DFT-LDA gives FeSi-type RuSi in P2_13 (remark: doubtful: it includes the strain energy of another functional's geometry) a heat of formation of -0.66 eV atom⁻¹. In experiments on RuSi (phase not stated), the formation enthalpy is -67 kJ/mol (298 K).

DFT (PBE) predicts that cubic Ru3HgC in Pm-3m (under uniaxial strain of -1% in the [110] direction) (remark: doubtful) has a net magnetic moment μ of 0.15 μB/atom.

MACE-MPA-0 (machine-learned potential) predicts that fcc Fe (remark: not the ground state) has a compression modulus of 63 GPa. Experimentally, Fe (Fm-3m) has a bulk modulus of 127 GPa (fcc, zero-pressure term of linear pressure fit, synchrotron X-ray diffraction).

PET-OMAD-S (machine-learned potential) predicts that monoclinic W2Mo3 in C2/m (under uniaxial strain of +1% in the [001] direction) has a volume of 15.5 Å³ per atom.

DFT (r2SCAN) gives Ge2STe in Cm (+2% biaxial strain in the (001) plane) a volume of 25.3 Å³ per atom.

HSE06@PBE gives beta-tridymite SiO2 in P63/mmc a calculated minimum vertical band gap of 7.134 eV. Experimentally, SiO2 (P42/mnm) has an optical gap of 8.75 eV (single crystal, 290 K, optical absorption threshold).

HSE06@PBE predicts that a 2D form of InS (in the unit cell of InSe) has a calculated band-gap energy of 2.46 eV.

DFT (PBEsol) predicts that Li2ZrWO6 in R3 (-1.5% biaxial strain in the (0001) plane) has an energy relative to the unstrained structure of 3.681 meV atom⁻¹ and an average in-plane stress (σ_xx + σ_yy)/2 (tensile > 0) of -3.330 GPa.